DFT results

Calculations on orthorhombic ZnCeCsTe3 (space group Cmcm, #63) with r2SCAN+rVV10 yield a computed least direct gap of 1.05 eV. With r2SCAN0, we obtain for monoclinic Bi11SbF36 (space group C2, #5) a computed least direct gap of 7.48 eV, a density of 8.15 g/cm³ and an energy above competing phases of 13 meV/atom. With r2SCANh, we obtain for monoclinic RhAs2 (space group P21/c, #14) a computed least direct gap of 0.88 eV, a computed band gap with spin-orbit coupling of 0.76 eV, a density of 8.11 g/cm³ and an energy above competing phases of -68 meV/atom. In experiments on it, the optical gap is 1.15 eV (powder, 298 K, diffuse reflectance), the optical gap is 1.15 eV (300 K, direct) and the density is 8.15 g/cm³ (CoSb2 type, X-ray density, X-ray diffraction). With HSE, we obtain for rhombohedral Ga4ZnSb4Te (space group R3m, #160) a computed least direct gap of 0.82 eV and a computed band gap with spin-orbit coupling of 0.58 eV. With HSE, we obtain for triclinic BiAs2S4 (space group P1, #1) a computed least direct gap of 1.95 eV. Calculations on rhombohedral SnSb2Te4 (space group R-3m, #166) with HSE yield a computed least direct gap of 0.55 eV. Calculations on arsenopyrite-type RuSbTe with HSE yield a computed least direct gap of 1.27 eV and a computed band gap with spin-orbit coupling of 1.08 eV. Measurements on it find a band gap of 0.5 eV (thermal gap, from data above 500 K, resistivity vs temperature) and a band gap of 0.5 eV. With HSE, we obtain for beta-Sr2SiO4 (space group P21/c) a computed least direct gap of 6.46 eV. Calculations on rhombohedral Hf2CsSb3O12 (space group R-3c, #167) with r²SCAN yield a computed least direct gap of 3.73 eV. With HSE, we obtain for LaAl3O6 (space group C2/c) a computed least direct gap of 5.79 eV and a computed band gap with spin-orbit coupling of 5.72 eV. With HSE, we obtain for LaOS (space group Cmce) a computed least direct gap of 3.07 eV, a computed band gap with spin-orbit coupling of 2.49 eV, a density of 5.33 g/cm³ and an energy above competing phases of 3 meV/atom. In the lab, it shows a band gap of 2.56 eV (powder, diffuse reflectance). With HSE, we obtain for CdZn3Te4 (space group I-42m) a computed least direct gap of 2.00 eV and a computed band gap with spin-orbit coupling of 1.69 eV. Calculations on viitaniemiite (NaCaAlPO5HF2) with HSE yield a computed least direct gap of 7.59 eV. With HSE, we obtain for inverse spinel Ga2MgO4 (space group Imma, #74) a computed least direct gap of 4.55 eV, a density of 5.35 g/cm³ and an energy above competing phases of 6 meV/atom. Measurements on Ga2MgO4 (spinel, Fd-3m) find a density of 5.317 g/cm³ (single crystal, X-ray density). Calculations on tetragonal InCu2O4 (space group I41/a, #88) with r2SCAN+U yield a computed least direct gap of 0.57 eV. Calculations on dolomite-type SrSnB2O6 (space group R-3, #148) with HSE yield a computed least direct gap of 6.36 eV.